Compound  Symmetry  experiment  Method  Result
MgCr2O4  Cmcm  a = 2.851, b = 9.489, c = 9.679 Å (powder, X-ray diffraction, on the paper's own axes)  BEEF-vdW  length of lattice vector a 2.877 Å; b-axis lattice constant 9.606 Å; lattice constant c 9.795 Å
hexagonal ReB$_4$  P6$_3$/mmc  a = 2.93, c = 10.815 Å (hexagonal, puckered boron layers linked by B2 dumbbells, 300 K, synchrotron powder XRD)  HSEsol  length of lattice vector a 2.901 Å; lattice constant c 10.740 Å
Sr2Nb2O7  Cmc21  a = 3.933, b = 26.726, c = 5.683 Å (diffraction, on the paper's own axes)  r2SCAN+rVV10  length of lattice vector a 3.958 Å; b-axis lattice constant 26.638 Å; lattice constant c 5.711 Å
La3S4  I-43d  a = 8.73 Å (diffraction)  PBEsol  length of lattice vector a 8.610 Å